DFT results

Crystal	Space group	System	Method	Remark	Result	measured
Co3NiFe4	Im-3m	-	MACE-MPA-0 (machine-learned potential)	-	formation enthalpy -0.03 eV per atom	-
MnBr2	-	atomically thin sheet	DFT (PBE)	not the ground state	highest spin magnetic moment among all atomic sites 4.415 Bohr magnetons	-
Pb2TiSnO6	I4mm	-	revPBE	-	harmonic mean of the directional hole effective masses 0.629 m₀	-
HfSiC2	P-4m2	-	r2SCAN+rVV10	-	volume 13.0 A^3/atom	-
hexagonal perovskite RbNiCl3	-	-	PET-OMat-S (machine-learned potential)	-	volume 25.7 A^3/atom	volume = 24.74 Å³/atom (diffraction)
MnO2	Pa-3	spins alternating (001) planes	rSCAN	-	magnetic moment per atom 0.00 μ_B/atom	-
Al4AsSb2P	Pm	-	PET-OMat-S (machine-learned potential)	-	polycrystalline shear modulus in the Voigt-Reuss-Hill approximation 32.12 GPa; E_VRH 81.29 GPa; Poisson's ratio from the Hill-averaged bulk and shear moduli 0.266; empirically predicted hardness H_V 4.850 GPa; longitudinal wave speed c_L in a polycrystal 5.253 km/s; v_t (polycrystal) 2.968 km/s	-
Nb3Co3Ge2Si	P-62m	-3% biaxial strain in the (10-10) plane	PET-OMat-S (machine-learned potential)	-	volume 13.7 A^3/atom	-
ThRu2Ge2	I4/mmm	-	DFT (r2SCAN)	-	lowest q = 0 optical phonon frequency ν_opt (minus sign if imaginary) 87.84 1/cm	-
MoSSe	P-6m2	at 3 GPa	DFT-LDA	without LO-TO splitting	highest-frequency Γ mode without LO–TO splitting 468 1/cm	MoSSe (Janus 2H-type monolayer, P3m1): highest zone-centre phonon = 441 cm⁻¹ (monolayer, 298 K, Raman)
ordered In0.5Al0.5N	P3m1	-	revTPSS	-	calculated lowest direct bandgap 0.185 eV	In0.5Al0.5N (alloy, wurtzite, P63mc): optical gap = 2.56 eV (film, sputtered on sapphire, degenerate n-type 10^20-10^21 cm-3, Burstein-Moss shifted)
TiO2(B)	C2/m	-1.5% biaxial strain in the (001) plane	Buckingham (force field)	-	volume 11.7 A^3/atom	unstrained TiO2 (P42/mnm): volume = 10.41 Å³/atom (diffraction)
LuScB2S6	R-3	-	DFT (PBEsol)	-	harmonic mean of the directional hole effective masses 0.564 m₀	-
GeIn2Te4	R3m	-	DFT (r2SCAN)	-	near-Fermi-level density of states (DOS, window half-width ≈ 0.2 eV) 0.214 states/eV per atom	-
SnSe2	I-42d	on the lattice of GeSe2	DFT (PBE)	-	lowest q = 0 optical phonon frequency ν_opt (minus sign if imaginary) 43.11 1/cm	-
SnZnO2	Cm	-	rev-vdW-DF2	-	formation enthalpy -1.37 eV per atom	-
CsGaF4	I-4m2	-	SevenNet-l3i5 (machine-learned potential)	-	volume 21.7 A^3/atom	-
ZrCd3	Pm-3m	-	AM05	-	lowest q = 0 optical phonon frequency ν_opt (minus sign if imaginary) 112.7 1/cm	-
Ag5Bi3Sb4	Pmm2	-	PET-MAD-S 1.6 (machine-learned potential)	-	formation enthalpy 0.18 eV per atom	-
NbO4	P4/mcc	-	DFT (PBE)	-	crystal density 4.819 g/cm3; mean NN distance 1.624 Å; unit-cell parameter a 4.464 Å; length of lattice vector c 5.427 Å; mean bond length between the O site and its 5 nearest neighbours 2.114 Å	-
SnGeBi4Te8	-	sheet, +3% uniaxial strain in its plane, at right angles to a shortest lattice vector	DFT (PBE)	-	transverse in-plane strain ε_trans -0.611 %	-
MgZn4Se3Te2	R3m	-	PW91	-	volume 27.2 A^3/atom	-
Zn3SeTe2	Imm2	-	Stillinger-Weber (force field)	without LO-TO splitting	highest-frequency Γ mode without LO–TO splitting 311 1/cm	-
TaNb2C3	Immm	on the lattice of TaNb2N3	DFT (PBEsol)	-	mean NN distance 2.183 Å; mean bond length between the C site and its 6 nearest neighbours 2.191 Å	-
PbFCl	F-43m	-	PBE+U	-	calculated E_gap 3.77 eV	PbFCl (P4/nmm): optical gap = 4.59 eV (single crystal, transmission edge)
YAl3Ga2N6	P3m1	-3.6% biaxial strain in the (0001) plane, other dimensions held	DFT (PBEsol)	-	strain energy E_s 48.88 meV atom⁻¹; ⟨σ_∥⟩ (tension positive) -24.41 GPa	-
ordered In0.625Ga0.375N	P-4	-	PET-OMAD-S (machine-learned potential)	-	elastic stiffness c44 90.62 GPa	-
AlBP2	C2/m	-	rev-vdW-DF2	-	volume 15.8 A^3/atom	-
TaNBr	Cmmm	at 16 GPa	DFT (PBE)	-	calculated E_gap 0.00 eV	-
zinc blende GaN	-	+1.5% biaxial strain in the (001) plane	DFT (PBE)	-	calculated E_gap 1.36 eV	unstrained GaN (cubic, F-43m): band gap = 3.3 eV
ScCrWO6	P321	-	DFT (r2SCAN)	-	magnetic moment per atom 0.33 μ_B/atom	-
NiAs-type SnCu	-	-0.5% uniaxial strain along [0001]	DFT (PBEsol)	-	volume 18.2 A^3/atom	unstrained SnCu (P63/mmc): volume = 19.33 Å³/atom (diffraction)